Ag (1 0 0) surface by r2SCAN → work function Φ 4.2 eV; vs lab value: work function 4.64 eV (fcc, (100) face, photoelectric measurement)
BaIr2Sn2 (P4/nmm), (100) surface by PBE → work function Φ 3.6 eV
LaSnTe₃ (0 0 1) surface (P4/nmm) by r2SCAN+rVV10 → work function Φ 4.3 eV
CsNaPd₄P₄ (1 0 0) surface (Amm2) by r2SCAN → work function Φ 0.6 eV
Zr₂Nb₂Tl₂C₃ (0001) surface (P-3m1) by r2SCAN+rVV10 → work function Φ 4.4 eV
HfPdPb (0 0 1) surface (P4/nmm) by r2SCAN+rVV10 → work function Φ 4.7 eV
RaSrNi2Si2 (C2221), (100) surface, no spin by r2SCAN → work function Φ 1.3 eV
BaPd₂P₂ (1 1 3) surface (P4/mmm) by r2SCAN → work function Φ 3.3 eV
ReIrCd₂B₂ (0001) surface (P-3m1) by r2SCAN+rVV10 → work function Φ 4.0 eV
KBaPt₂ (1 0 1) surface (Pmmn) by PBE → work function Φ 1.7 eV
La₅Sb₃Br (11-22) surface (P6₃/mcm) by r2SCAN+rVV10 → work function Φ 2.9 eV
PbSe3 (I4/mcm), (001) surface by r2SCAN+rVV10 → work function Φ 5.8 eV
SrPa₂Ir₃ (0 1 0) surface (Cmcm) by r2SCAN → work function Φ 2.4 eV
ZrVP (Pnma), (111) surface by r2SCAN → work function Φ 3.3 eV
Lu₂NiIr (1 1 1) surface (Fm-3m), spin-restricted by r2SCAN → work function Φ 3.3 eV
anti-ThCr2Si2-type La₂BiO₂ (0 0 1) surface by r2SCAN → work function Φ 5.2 eV